Calculations on Cd2PI (#160) (-1.5% isotropic strain within the (0001) plane) with GGA-PBEsol yield a unit-cell parameter a of 4.275 Å, a cell parameter along the c axis of 22.83 Å, a mass per unit volume of 5.277 g/cm3, a nearest-neighbor distance averaged over all atoms of 2.572 Å, a shortest P–neighbor distance in the first coordination shell of 2.435 Å and a d_max from P to its first coordination shell of 2.473 Å.
Calculations on Ba2LaRuO6 (C2/m) (at 5 GPa) with MACE-MPA-0 (machine-learned potential) yield a volume of 15.5 Å³ per atom. In experiments on Ba2LaRuO6 (P-1) at ambient pressure, the volume is 15.59 Å³/atom (diffraction).
With r²SCAN, we obtain for a two-dimensional (2D) nanosheet of HfZrS4 a conduction band minimum below the vacuum level of 5.18 eV.
With PET-OMat-S (machine-learned potential), we obtain for a sheet of NbWTe4 (+2% biaxial strain in its plane) (remark: without LO-TO splitting) a maximum zone-center phonon frequency (no LO-TO splitting) of 249 1/cm.
With PET-OMat-S (machine-learned potential), we obtain for lanthanum yttrium oxide (LaYO3) (#156) (biaxially strained by -3.6% in the (0001) plane, cell otherwise fixed) an elastic strain energy of 45.32 meV/atom and a mean biaxial stress (tension positive) of -14.37 GPa.
Calculations on a sheet of TiSnS4 (+1.2% biaxial strain in its plane) with GGA-PBE yield a nearest-neighbor distance averaged over all atoms of 2.494 Å, a thickness t measured between outermost atomic centres of 2.867 Å, a shortest S–neighbor distance in the first coordination shell of 2.461 Å and a d_max from S to its first coordination shell of 2.640 Å.
With r²SCAN, we obtain for NbAl (#123) an elastic stiffness constant C44 of 114.8 GPa.
With GGA-PBE, we obtain for CaCd2Sb2 (#164) (same cell size and shape as CaMn2Sb2) (remark: without LO-TO splitting) a maximum zone-center phonon frequency (no LO-TO splitting) of 192 1/cm.
With GGA-PBE, we obtain for CsRbSnBr6 (#216) (same cell size and shape as CsRbSnI6) (remark: doubtful) a direction-averaged hole mass mh (harmonic mean) of 2.486 m_e.
Calculations on SnPb3O4 (#107) (-2.4% isotropic strain within the (001) plane) with SCAN yield a direction-averaged hole mass mh (harmonic mean) of 1.211 m_e.
With GGA-PBE, we obtain for Hg4S2SeTe (#1) (Cm configuration, 46% heteroatomic pairs) a volume of 30.8 Å³ per atom.
Calculations on SnSi3O8 (#71) with GGA-PBE yield a vt (polycrystal) of 5.328 km s⁻¹ and an elastic Debye temperature θD of 841.2 K.
Calculations on Hg4SeTe3 (#215) (uniaxial strain ε = -3.6% along [111]) with Stillinger-Weber (force field) yield a softest optical mode frequency at q = 0 (negative if unstable) of 51.95 1/cm.
Calculations on GaInBN3 (Amm2) with GGA-PBEsol yield a calculated Eg (direct) of 0.456 eV.
With GGA-PBE, we obtain for HT-lithium cobalt oxide (biaxially strained by +3% in the (0001) plane, cell otherwise fixed) an elastic strain energy of 18.49 meV/atom and a mean biaxial stress (tension positive) of 11.84 GPa.
Calculations on W2Mo2Se3Te5 (Pm) (+1.5% biaxial strain in the (001) plane, other dimensions held) with PBE+D3(BJ) yield a DOS near EF (about ±0.4 eV) of 0.317 states/eV per atom, an elastic strain energy of 6.311 meV/atom and a mean biaxial stress (tension positive) of 2.850 GPa.
Calculations on aluminum arsenate (AlAsO4) (#82) (biaxially strained by +1.6% in the (001) plane, cell otherwise fixed) with GGA-PBEsol yield an elastic strain energy of 0.622 meV/atom and a mean biaxial stress (tension positive) of 0.694 GPa.
With GGA-PBE, we obtain for Ge3Si3N8 (P-6) (+0.5% biaxial strain in the (0001) plane) a softest optical mode frequency at q = 0 (negative if unstable) of 137.0 1/cm, a direction-averaged optical dielectric constant of 4.710, a direction-averaged n(0) of 2.170 and a Δn (ne − no) of 0.011.
Calculations on InGaN2 (P3m1) (-3% biaxial strain in the (11-20) plane) with GGA-PBEsol yield a relative change in the (11-20) interplanar spacing of 2.798 %.
With GGA-PBEsol, we obtain for Y2InGaO6 (#187) a ΔEf of -2.73 eV per atom.
With GGA-PBE, we obtain for yttrium niobate (YNbO4) (#14) a volume of 13.3 Å³ per atom. As measured, YNbO4 (C2/c) has a volume of 12.22 Å³/atom (diffraction).
Calculations on PdSbI (Pca21) with rev-vdW-DF2 yield a ΔEf of -0.30 eV per atom.
Calculations on Mn2CoNi (#47) with GGA-PBE yield a largest atomic spin magnetic moment of 2.522 μB.
With MACE-MPA-0 (machine-learned potential), we obtain for K2PbSiTe4 (#12) a volume of 34.0 Å³ per atom.
With HSEsol, we obtain for nickel indium sulfide (NiIn2S4) (#227) a largest atomic spin magnetic moment of 1.323 μB.
With GGA-PBE, we obtain for Ni6ZnAlC2 (#123) a unit-cell parameter a of 3.771 Å, a cell parameter along the c axis of 7.555 Å, a mass per unit volume of 7.242 g/cm3 and a nearest-neighbor distance averaged over all atoms of 2.035 Å.
Calculations on rhombohedral potassium hexafluoroarsenate (uniaxial strain ε = +3% along [11-20]) with PBE+D3 yield an elastic strain energy of -0.097 meV/atom and a uniaxial stress (tension positive) of 0.924 GPa.
With optB86b-vdW, we obtain for CuGaSTe (#38) (remark: doubtful: it includes the strain energy of another functional's geometry) an energy difference ΔE with respect to the I212121 ordered configuration of 56.69 meV/atom.
Calculations on a two-dimensional (2D) nanosheet of Re2Se3Te with LDA yield a DOS near EF (about ±0.2 eV) of 0.287 states/eV per atom.
With PBE0@PBE, we obtain for Cd5ZnS6 (Cm) a calculated E_gap of 2.87 eV.
With LDA, we obtain for zinc-blende InP (F-43m) (-1% biaxial strain in the (001) plane) a softest optical mode frequency at q = 0 (negative if unstable) of 310.1 1/cm.
Calculations on a two-dimensional (2D) nanosheet of molybdenum disulfide (MoS2) (uniaxially strained in-plane by +0.5%, normal to a shortest lattice vector) with GGA-PBE yield a conduction band minimum below the vacuum level of 4.28 eV.